Pb2CGe (space group R3m) was studied in PET-MAD-S 1.6 (machine-learned potential), where its volume equals 25.3 Å³/atom.
Within PBE, CsYCdSe3 (space group Cmcm, orthorhombic) is found to have a volume of 32.9 Å³/atom. As measured, it has a volume of 30.91 Å³/atom (153 K, diffraction).
HfNb3N4 (space group P-6m2, hexagonal) was studied in PET-OMAD-S (machine-learned potential), where its volume equals 10.7 Å³/atom.
Within LDA, FeSi-type ruthenium monosilicide is found to have a volume of 12.8 Å³/atom.
Within SevenNet-0 (machine-learned potential), SnSi3Ge4 (space group I-42m, tetragonal) is found to have a volume of 23.4 Å³/atom.
Within PBE, Ca6N2SbAs (space group Fm-3m, cubic) (biaxial ε∥ = -2.4%, (110) plane) is found to have a volume of 21.6 Å³/atom.
Within SevenNet-l3i5 (machine-learned potential), ZrTaNb2N4 (space group P3m1, trigonal) (biaxial ε∥ = -1.2%, (0001) plane) is found to have a volume of 11.0 Å³/atom.
Within PET-MAD-S 1.6 (machine-learned potential), WTiC2 (space group Pmm2, orthorhombic) is found to have a volume of 10.5 Å³/atom.
Within PBE, BeCdZn6S8 (space group P-42m, tetragonal) is found to have a volume of 20.0 Å³/atom.
Within PBEsol, CuZn5O6 (space group P3m1, trigonal) is found to have a volume of 11.7 Å³/atom.
Ni4GeSi3 (space group Pm) was studied in PET-OMat-S (machine-learned potential), where its volume equals 12.5 Å³/atom.
Co3Ag2B2 (space group Pbam) was studied in PBE, where its volume equals 10.8 Å³/atom.
rock-salt zirconium mononitride (space group Fm-3m, cubic) (-1% [110] uniaxial strain) was studied in PBEsol, where its volume equals 11.7 Å³/atom. As measured, unstrained ZrN (Fm-3m) has a volume of 11.99 Å³/atom (diffraction).
Within PET-OMat-S (machine-learned potential), boron monophosphide (BP) (space group Fm-3m, cubic) is found to have a volume of 9.7 Å³/atom. In experiments on BP (F-43m), the volume is 11.68 Å³/atom (diffraction).
Mn3Co3Ni2N2 (space group Pmmm, orthorhombic) was studied in PBEsol, where its volume equals 10.1 Å³/atom.
Within PBE+D3, bismuth tribromide (BiBr3) (space group P-31m, trigonal) is found to have a volume of 35.6 Å³/atom. As measured, BiBr3 (C2/m) has a volume of 36.37 Å³/atom (diffraction).
Within MACE-MPA-0 (machine-learned potential), Ag2TaNbO6 (space group R3, rhombohedral) is found to have a volume of 12.7 Å³/atom.
WMo3S8 (space group Imm2, orthorhombic) (biaxial ε∥ = -1%, (010) plane) was studied in GFN1-xTB (tight binding) (remark: doubtful: it relaxed to a cell whose proportions differ from the given one's by over 8%), where its volume equals 17.3 Å³/atom.
Y2Sc3N5 (space group I4/mmm, tetragonal) was studied in PBE, where its volume equals 13.0 Å³/atom.
Within PBEsol, L12-ordered Au3Cu (+1% [001] uniaxial strain) is found to have a volume of 15.7 Å³/atom. Measurements on unstrained Au3Cu (Pm-3m) find a volume of 15.76 Å³/atom (diffraction).
Within SevenNet-0 (machine-learned potential), TaSiC2 (space group P3m1, trigonal) (P3m1 ordering, 12% unlike pairs) is found to have a volume of 12.3 Å³/atom.
Within PBE, manganese metagermanate (MnGeO3) (space group R3c, rhombohedral) (biaxial ε∥ = -3.6%, (0001) plane) is found to have a volume of 10.0 Å³/atom. In the lab, unstrained MnGeO3 (Pbca) shows a volume of 12.07 Å³/atom (diffraction).
Within PET-OMAD-S (machine-learned potential), HfTi2W3N6 (space group P3m1, trigonal) is found to have a volume of 10.1 Å³/atom.
Within SevenNet-l3i5 (machine-learned potential), TiZr2O6 (space group C222, orthorhombic) is found to have a volume of 24.1 Å³/atom.